Simulation summary

According to DFT-r2SCAN, monoclinic Ca2ZrNbN4 [#10] has a states at the Fermi level of 0.22 per eV per atom.
According to r2SCAN+rVV10, orthorhombic LaPoI [#59] has an energy above hull of 72 meV/atom, a cohesive energy of 4.29 eV/atom, a density of 5.92 g/cm³ and a formation energy with spin-orbit coupling of -1.515 eV/atom.
According to r2SCAN+rVV10, monoclinic CaSc5Bi6 [#12] has an absorption of a small sphere in water (400 to 700 nm) of 13 μm²/μm³ and an absorption of a small sphere in water (700 to 1350 nm) of 5.4 μm²/μm³.
According to r2SCAN+rVV10, monoclinic MnZrS4 [#10] has a hole mass (along c) of 0.50 m_e, a hole mass (along b) of 1.8 m_e and a hole mass (along a) of 2.0 m_e.
According to DFT-HSE06, AgNiF4 [Cmmm] has a calculated band gap of 0.94 eV.
At the r2SCAN+rVV10 level, triclinic (C2H6OS)(CH2Cl2) [#2] shows a volume of 11.4 Å³/atom. In experiments on (C2H6OS)(CH2Cl2) (P-1), the volume is 12.30 Å³/atom (167 K, diffraction).
At the DFT-r2SCAN level, orthorhombic Ce3CrN6 [#36] shows a distance to the next valence band of 0.00 eV.
According to r2SCAN+rVV10, tetragonal MnGeOSe [#129] has a gap slope with pressure of -52.4 meV/GPa, a calculated gap slope with log volume of 2.38 eV, a calculated least direct gap slope with log volume of 2.46 eV, a log moment slope with log volume of 0.17 and a hydrostatic bulk modulus of 45.5 GPa.
According to DFT-r2SCAN, orthorhombic ScPdAl4 [#63] has a reflectance (450 nm) of 62 %, a reflectance (550 nm) of 61 %, a reflectance (633 nm) of 60 % and a reflectance (650 nm) of 60 %.
According to DFT-HSE06, Zn2(SeO3)Cl2 [P21/c] has a calculated least direct gap of 5.67 eV and a calculated band gap with spin-orbit coupling of 5.66 eV.
According to DFT-r2SCAN, tetragonal Mg3Ag2Zn [#123] has a colour CIELAB (L*) of 94, a colour CIELAB (a*) of 0.00, a colour CIELAB (b*) of 0.00 and a colour CIELAB (C*) of 1.
According to r2SCAN+U+rVV10, MgMnBr6 [P-31m] has an electron mass (in the ab plane) of 4.4 m_e and an electron mass (along c) of 1.4 m_e.